Computed values

* hexagonal MgAu₂Ga in P6₃/mmc, hexagonal, +1.5% biaxial strain parallel to (11-20): WC D(E) averaged from about 0.2 eV below to about 0.2 eV above E_F 0.217 states/eV per atom, strain energy 3.610 meV per atom, average in-plane stress (tensile positive) 2.191 GPa
* tetragonal Ta₄N₅ in I4/m, tetragonal, uniaxial strain ∥ [100]: -4.5%: DFT-r2SCAN mean atomic volume 11 Å³/atom
* Pd3Co2 in Cmmm, spins parallel: DFT (LDA) net spin moment 0.9 μB/atom
* rhombohedral Sr₂BiSbO₆ in R-3, rhombohedral: PBEsol+D3 average electron effective mass 0.46 m0
* MgGeO2 in Cm: rev-vdW-DF2 (remark: doubtful: it relaxed to a cell whose proportions differ from the given one's by over 8%) mean atomic volume 14 Å³/atom
* trigonal Ta₂VS₂Se₄ in P3m1, trigonal: DFT-PBEsol D(E) averaged from about 0.2 eV below to about 0.2 eV above E_F 0.728 states/eV per atom, near-E_F spin polarization -16.99 %, maximum local spin moment 0.710 μ_B
* LaSiNbO6 in P-31c: DFT-HSE06 bulk modulus 168 GPa
* rhombohedral Ta₂W₄Mo in R-3m, rhombohedral: EAM (force field) bulk modulus 260 GPa
* rhombohedral Hg₄Se₃Te in R3m, rhombohedral: Stillinger-Weber (force field) wavenumber of the lowest-lying optical phonon at the Brillouin zone centre (negative if imaginary) 28.85 1/cm
* hexagonal HfNbGaC in P-6m2, hexagonal, same cell size and shape as TiNbGaC: DFT-PBEsol elastic tensor component C33 382.1 GPa, elastic tensor component C44 164.2 GPa, Poisson's ratio ν_H in the Hill approximation 0.271, v_L (polycrystal) 6.334 km s⁻¹, transverse elastic wave velocity in the polycrystal 3.551 km s⁻¹, Debye temperature derived from elastic moduli 492.1 K
* HfTaSnSe6 in P3m1: r2SCAN+D3(BJ) mean atomic volume 24 Å³/atom
* monoclinic C₁₄H₈Se₂ in P2₁/c, monoclinic, +2% biaxial strain parallel to (100): rVV10 mean atomic volume 12 Å³/atom; vs experiment: unstrained C14H8Se2 (P21/c): volume 12.07 Å³/atom (298 K, diffraction)
* trigonal HfVSn₂S₈ in P3m1, trigonal, spin polarization neglected: rVV10 a 3.621 Å, lattice parameter c 23.25 Å, density ρ 4.549 g/cm^3, mean nearest-neighbour (NN) spacing 2.551 Å
* monoclinic ZrTi₂Se₆ in C2/m, monoclinic, -1% biaxial strain parallel to (001): rev-vdW-DF2 mean atomic volume 23 Å³/atom
* Na2MnSnSe4 in I-4, +1.2% uniaxial strain along [001]: PET-OMat-S (machine-learned potential) (remark: doubtful: it relaxed to a cell whose proportions differ from the given one's by over 8%) mean atomic volume 30 Å³/atom
* hexagonal Sc₃SnO₂ in P6₃/mmc, hexagonal: rMS-RPBEl mean atomic volume 15 Å³/atom
* hexagonal dipalladium silicide, -3% biaxial strain parallel to (11-20): HISS computed electronic band gap 0.0 eV; vs experiment: unstrained Pd2Si (P-62m): band gap 0 eV (a metal, no gap)
* trigonal Pt₂Ge₃ in P-3m1, trigonal: DFT-HSE06 D(E) averaged from about 0.2 eV below to about 0.2 eV above E_F 0.359 states/eV per atom
* trigonal SrOsFeSe₆ in P-31m, trigonal: DFT-PBEsol (remark: not the ground state) density ρ 6.798 g/cm^3, mean nearest-neighbour (NN) spacing 2.488 Å, a 6.547 Å, lattice parameter c 10.63 Å, average of the 2 shortest interatomic distances from the Se site 2.417 Å
* PbGe2Cl6 in C2/m, -3% uniaxial strain along [100]: DFT-HSE06 computed smallest direct gap 3.738 eV, hole effective mass m_h* harmonically averaged over directions 2.345 m0
* YNiIn in P63/mmc: MS0 (remark: doubtful: it includes the strain energy of another functional's geometry) formation energy -0.5 eV/atom
* Mn2In in Cmcm: DFT (LDA) (remark: not the ground state) net spin moment 1.8 μB/atom
* cubic CaMg₂La in Fm-3m, cubic: DFT-PBEsol mean atomic volume 30 Å³/atom
* tetragonal iron digermanide in P4/mmm, tetragonal, ↑↓↑↓ spin stacking of (110) planes: AM05 computed electronic band gap 0.0 eV; vs experiment: FeGe2 (I4/mcm): band gap 0 eV (metallic, no gap)